SnPbSr2O6 (P21/c) was studied in DFT-r2SCAN, where its hole mass (harmonic mean over directions) equals 2.180 m_e. The (11-20) face of ilmenite SnZnO3 (8.0 Å thick film) was studied in DFT-r2SCAN, where its ionization potential equals 7.25 eV. Within MACE-MPA-0 (machine-learned potential), Ca substituting for Mg (Ca_Mg) in wurtzite MgSe (P63mc) (substituted fraction x = 1/18) is found to have a substitution energy of -0.92 eV. Within DFT-PBEsol, Sr substituting for Tm (Sr_Tm) in TmH3 (P63/mmc) (substituted fraction x = 1/6) is found to have a lattice constant a of 3.619 Å, a lattice constant c of 6.546 Å, a mean distance from the doped site to its 11 nearest neighbours of 2.409 Å and a change in volume per atom of 5.554 %. Within DFT-r2SCAN, the neutral Si vacancy (V_Si) in Hf4SiN2 (Cmcm) (supercell of 42 atoms) is found to have a density of states within about 0.4 eV of the Fermi level of 0.357 states/eV per atom. Y substituting for Ca (Y_Ca) in ZnPd3Ca2 (R-3m) (substituted fraction x = 1/8) was studied in DFT-PBEsol, where its substitution energy equals -0.28 eV. Within DFT-HSE06, the (110) surface of Pb2Sn2S3Se (P4mm) (14.7 Å film) is found to have a mean distance to the nearest neighbour of 2.699 Å, a distance between the film's outermost nuclei of 11.82 Å and a shortest distance between two atoms of 2.544 Å. Within optPBE-vdW, In substituting for Si (In_Si) (site 3 of 3) in Ir3Y2Si5 (C2/c) (substituted fraction x = 1/20) is found to have a density of states within about 0.4 eV of the Fermi level of 0.355 states/eV per atom. BaIn3Bi2 (C2/m) was studied in DFT-r2SCAN, where its formation energy equals -0.39 eV per atom. Within DFT-PBEsol, AgNaF2 (R-3m) is found to have a mean electron effective mass of 0.93 electron masses. Within DFT-r2SCAN, Pt2B (P63/mmc) is found to have a lattice constant a of 2.931 Å and a lattice constant c of 10.32 Å. Within DFT-PBEsol, a nanosheet of ordered AuBr0.5I0.5 (remark: doubtful) is found to have an electron affinity of 2.98 eV. FeNb3Zr2 (R-3m) was studied in DFT-PBEsol, where its elastic constant C33 equals 216.3 GPa, its elastic constant C44 equals 52.42 GPa and its Poisson's ratio (Hill average) equals 0.356. The (110) surface of TaMn (Pm-3m) (6.4 Å film) was studied in optB88-vdW, where its work function equals 4.49 eV. Within LC-ωPBE, ScSb3Se4TeS (Pm) is found to have a computed band gap of 4.83 eV. The (100) surface of NpFe2Si2 (I4/mmm) (3.9 Å film) was studied in DFT-PBEsol, where its density of states within about 0.2 eV of the Fermi level equals 1.130 states/eV per atom and its spin polarisation near the Fermi level equals 62.05 %. The neutral Te vacancy (V_Te) in a sheet of ZrSeTe (36-atom cell, chemical potentials of the pure elements) was studied in PET-OMAD-S (machine-learned potential), where its formation energy equals 1.77 eV. Within DFT-PBEsol, the (11-20) face of In2CaGe2 (P-3m1) (6.6 Å thick film) is found to have a surface energy of 0.74 J/m². Within DFT-PBEsol, Cu substituting for Pd (Cu_Pd) (next to 4 Co, 5 Ni and 3 Pd) in Ni3Pd3Co2 (Cm) (substituted fraction x = 1/9) is found to have a density of states within about 0.4 eV of the Fermi level of 1.247 states/eV per atom, a spin polarisation near the Fermi level of -62.42 %, a net spin moment of the cell of 18.88 μB and a largest spin moment on one atom of 1.854 μB. Within vdW-DF2, the neutral As vacancy (V_As) (next to 3 Al and 1 In) in Al3In4P4As3 (P1) (supercell of 28 atoms) (remark: doubtful: the moment doesn't fit the electron count, so bands are partly filled on this k-mesh) is found to have a net spin moment of the cell of 0.888 μB and a largest spin moment on one atom of 0.056 μB. The (100) surface of CaRuSn (P4/nmm) (6.8 Å film) was studied in DFT-PBEsol, where its surface energy equals 1.23 J/m². AlLiSe2 (I-42d) was studied in DFT-HSE06, where its lattice constant a equals 5.867 Å and its lattice constant c equals 10.78 Å. The (110) face of AlCuPt (F-43m) (10.2 Å thick film) was studied in DFT (LDA), where its density of states within about 0.2 eV of the Fermi level equals 0.356 states/eV per atom. Sb substituting for Si (Sb_Si) in KCsSiH6 (F-43m) (substituted fraction x = 1/8) was studied in HISS (remark: doubtful), where its net spin moment of the cell equals 1 μB. Within DFT-HSE06, the (010) face of In2Au3Sb (Cmcm) (11.1 Å thick film) (remark: doubtful: it includes the strain energy of another functional's geometry) is found to have a surface energy of 0.64 J/m². Within DFT-HSE06, AuNa3O2 (P42/mnm) is found to have a lattice constant a of 9.707 Å and a lattice constant c of 4.575 Å. When AuNa3O2 (P42/mnm) is measured, a = 9.705, c = 4.578 Å (diffraction). Ti substituting for Y in Mg2YAg (Cmcm) (1 in 8) was studied in HISS, where its density of states within about 0.4 eV of the Fermi level equals 0.465 states/eV per atom, its spin polarisation near the Fermi level equals -1.67 % and its largest spin moment on one atom equals 1.690 μB. Within rMS-RPBEl, Cd3ZnTe2Se2 (C2) is found to have a hole mass (harmonic mean over directions) of 0.199 m_e and an energy of mixing from Cd3ZnTe4 and Cd3ZnSe4 in the I-42m structure of 8.699 meV/atom. The (10-10) surface of Ca3PdIn3Ge2 (P-62m) (6.3 Å film) was studied in DFT-r2SCAN, where its density of states within about 0.2 eV of the Fermi level equals 0.824 states/eV per atom. Within DFT-PBEsol, the (100) face of ScY4Sb5 (I4/m) (19.1 Å thick film) is found to have a work function of 4.22 eV. Within DFT-r2SCAN, the neutral P vacancy (V_P) in InY2P (R-3m) (supercell of 28 atoms) is found to have a density of states within about 0.4 eV of the Fermi level of 0.489 states/eV per atom. The (001) surface of Pt2Ni (I4/mmm) (11.0 Å film) was studied in rVV10, where its surface energy equals 1.92 J/m².